DFT results

Compound; Space group; Case; Method; Remark; Result; experiment
tetragonal SnCuNi2; I4/mmm, No. 139; -1% (001) biaxial strain; PET-MAD-S 1.6 (machine-learned potential); without LO-TO splitting; maximum zone-center phonon frequency (no LO-TO splitting) 243 cm-1; -
L12 Ni3Cr; -; uniaxial [001] strain of -2%; SevenNet-l3i5 (machine-learned potential); -; volume 11.0 Å³/atom; -
tetragonal CaCsRbH4; I4mm, No. 107; -; GGA-PBEsol; -; "hole eff. mass (directional harmonic avg.) 1.042 m_0; isotropic shear modulus μ (Hill approximation) 12.09 GPa; E_Hill 29.58 GPa; C11 40.53 GPa; C12 8.13 GPa"; -
tetragonal InBa2O3F; P4/nmm, No. 129; +2% (001) biaxial strain; r²SCAN; -; calculated band gap 2.80 eV; unstrained InBa2O3F (P4/nmm): band gap 4.28 eV (powder, diffuse reflectance)